Calculated properties

Ti2N2O (I4/mmm)
functional: DFT (PBEsol)
energy of formation: -2.06 eV per atom

wurtzite MgTe (P6_3mc)
functional: vdW-DF-cx
volume: 33.7 Å³ per atom
experimental value: volume 32.42 Å³/atom (diffraction)

CuTaCo2 (P4/mmm)
functional: SevenNet-0 (machine-learned potential)
remark: without LO-TO splitting
top optical phonon: 223 cm⁻¹

PdAu3 intermetallic (C2/m), +1.6% (100) biaxial strain
functional: DFT (PBE)
lattice constant a: 9.399 Å
lattice constant b: 3.013 Å
lattice constant c: 10.07 Å
density: 16.57 g/cm³
mean distance to the nearest neighbour: 2.850 Å
shortest distance from Pd to its first shell of neighbours: 2.849 Å

TiTaCoAl3 intermetallic (Amm2), +2.25% (010) biaxial strain, out-of-plane dimension fixed
functional: WC
density of states within about 0.2 eV of the Fermi level: 0.484 states/eV per atom

α-Sn (Fd-3m), [111] axis strained uniaxially by +1.5%
functional: PET-MAD-S 1.6 (machine-learned potential)
energy relative to the unstrained cell: 1.580 meV/atom
uniaxial stress, positive in tension: 0.940 GPa

BaMnPb2 (I4/mmm)
functional: DFT (PBEsol)
density: 8.131 g/cm³
mean distance to the nearest neighbour: 3.054 Å
lattice constant a: 4.567 Å
lattice constant c: 23.76 Å
mean distance from the Pb site to its 4 nearest neighbours: 2.980 Å

Ru2Co2Cu3Al7 intermetallic (P4mm), +0.8% (001) biaxial strain
functional: DFT (PBE)
density of states within about 0.4 eV of the Fermi level: 0.410 states/eV per atom
spin polarisation near the Fermi level: -0.13 %
largest spin moment on one atom: 0.336 μB
energy relative to the unstrained cell: 0.922 meV/atom
mean in-plane stress, positive in tension: 1.449 GPa

barium antimonide (BaSb2) (P2_1/m), +3% (001) biaxial strain
functional: r2SCAN meta-GGA
lattice constant a: 5.375 Å
lattice constant b: 4.543 Å
lattice constant c: 9.313 Å
density: 5.680 g/cm³
mean distance to the nearest neighbour: 3.138 Å
shortest distance from Sb to its first shell of neighbours: 2.922 Å

palladium nickel germanide (PdNi3Ge4) (Pm), -2.4% (010) biaxial strain
functional: optB86b-vdW
density of states within about 0.2 eV of the Fermi level: 0.288 states/eV per atom

Zr3GeO8 (P2/m)
functional: rigid-ion Morse (force field)
shear modulus (Hill average): 119.5 GPa
Young's modulus (Hill average): 312.0 GPa
Poisson's ratio (Hill average): 0.305
longitudinal speed of sound in a polycrystal: 8.807 km/s
transverse speed of sound in a polycrystal: 4.661 km/s
elastic Debye temperature: 678.8 K

Li2PbGeS4 (I-4), -3% (001) biaxial strain
functional: HSE06 hybrid DFT
computed smallest direct gap: 2.497 eV

vanadium tin selenide (VSnSe4) (P-3m1), [11-20] axis strained uniaxially by +1.5%
functional: PBE+D3(BJ)
mean transverse strain: -0.541 %

Pt3GeO4 (Cm)
functional: DFT (PBEsol)
computed smallest direct gap: 0.237 eV

4H-Ge (P63/mmc), +1% biaxial strain in the (0001) plane
functional: PET-OMat-S (machine-learned potential)
energy relative to the unstrained cell: 2.007 meV/atom
mean in-plane stress, positive in tension: 1.313 GPa

ice VIII (H2O) (I4_1/amd), +1% (001) biaxial strain
functional: PBE+D3(BJ)
remark: without LO-TO splitting
top optical phonon: 3452 cm⁻¹
experimental value: unstrained H2O (I41/amd): highest zone-centre phonon 3477 cm⁻¹ (powder, 100 K, Raman scattering)